pyrochlore iridate Lu2Ir2O7: theory against experiment

Bulk modulus. Calculations give 226 GPa with DFT (r2SCAN). Measurements give 210.4 GPa (pyrochlore, powder, 300 K, high-pressure synchrotron XRD).

Lattice constant a. Calculations give 10.06 Å with DFT (r2SCAN). In the lab it is 10.094 Å (pyrochlore, 1.5 K, neutron powder diffraction).